Simulation summary

Crystal  Symmetry  Functional  Shear elastic modulus [GPa]  Young's modulus [GPa]  Poisson's ratio  D_calc [g/cm3]  Hydrostatic bulk modulus [GPa]  Universal elastic anisotropy index  measured
TiFeAs  P-62m  r²SCAN  86.9  219  0.26  7.11  154  0.19  -
FeZnGe  Pmmm  r²SCAN  55.3  139  0.25  6.92  93.1  0.98  -
ZnNiSi2O6  C2/c  r²SCAN+U  63.0  158  0.26  4.26  97.1  0.89  -
Mg2Zr4CN  P-3m1  r²SCAN  53.4  136  0.27  4.89  98.4  1.4  -
La2Al2Ge3  C2/m  r²SCAN  37.9  96.5  0.27  5.46  70.3  0.65  -
Ca5Rh2Zn5  C2/m  r²SCAN  18.6  48.6  0.31  4.36  42.3  0.77  -
Ca3RhIn  Fmmm  r²SCAN  11.6  31.6  0.37  4.16  39.6  5.0  -
Cu2GeS3  Fdd2  r²SCAN  36.6  95.7  0.31  4.48  82.1  0.77  Cu2GeS3 (low-temperature): density 4.46 g/cm³
inverse spinel Zn2SnO4  Imma  r²SCAN  65.2  173  0.32  6.42  162  0.69  Zn2SnO4 (inverse cubic spinel, Fd-3m): bulk modulus 150 GPa (300 K, high-pressure synchrotron powder XRD); Zn2SnO4 (spinel, Fd-3m): density 6.393 g/cm³ (X-ray density)
CrAlB  Cmcm  r²SCAN  160  380  0.19  4.91  204  0.44  -
Cu4TeSeS2  I-4  r²SCAN  13.5  38.3  0.42  5.55  80.1  1.7  -
CuCo4AlSe8  F-43m  r²SCAN  50.4  129  0.28  6.23  97.7  0.18  -
As2S5  Fdd2  r²SCAN+rVV10  7.0  17.3  0.24  2.67  9.5  5.5  -
Cs2Th(AsO4)2  I41/amd  r²SCAN  27.3  72.5  0.33  5.12  69.5  0.60  -
SrNi12B6  R-3m  r²SCAN  104  264  0.26  7.39  187  0.05  -
YMn2GeSi  I4mm  r²SCAN  59.8  147  0.23  5.72  90.5  0.03  -
CuZrNS  R-3m  r²SCAN  60.9  160  0.32  5.85  146  0.23  -
MnCoIrAl  F-43m  r²SCAN  101  256  0.27  10.6  186  1.1  -
Zr4GaP  P4/mcc  r²SCAN  82.9  204  0.23  6.66  126  0.28  -
MgCu2-type BaPt2  -  r²SCAN  41.0  110  0.34  13.7  116  0.07  -
C9H14O5  P21  r²SCAN+rVV10  5.7  14.7  0.29  1.45  11.7  0.80  -
A-type Tb2O3  -  r²SCAN  53.8  145  0.34  8.85  149  4.5  Tb2O3 (C-type cubic bixbyite, Ia-3): bulk modulus 148 GPa (powder, 300 K, high-pressure XRD); Tb2O3 (cubic, Ia-3): density 7.81 g/cm³
Pd4AuGaP  P4/mmm  r²SCAN  46.2  127  0.38  11.3  170  0.67  -
YMnGe  Pnma  r²SCAN  61.2  147  0.20  5.99  81.5  0.24  -
Y10FeCd3  P63/mmc  r²SCAN  26.1  66.7  0.28  5.39  50.2  0.04  -
Hf2IrGe  P21/m  r²SCAN  65.1  171  0.31  13.8  146  1.3  -
SrNi2Ge  P63/mmc  r²SCAN  36.1  94.2  0.31  6.06  76.0  2.8  -
Rb2MnCrS4  Fddd  r²SCAN+rVV10  10.4  26.8  0.29  3.11  19.9  1.3  -
Sc3Zr2Ni2  C2/m  r²SCAN  36.5  96.0  0.31  5.25  85.4  0.20  -
Sr5InGe2  I4/mcm  r²SCAN  19.8  48.6  0.23  4.10  29.5  0.27  -
CuZnF5  C2/c  r²SCAN  29.6  79.5  0.34  4.52  83.6  4.8  -
Y3ZrSb4  Cmmm  r²SCAN+rVV10  44.6  111  0.25  6.25  73.8  1.4  -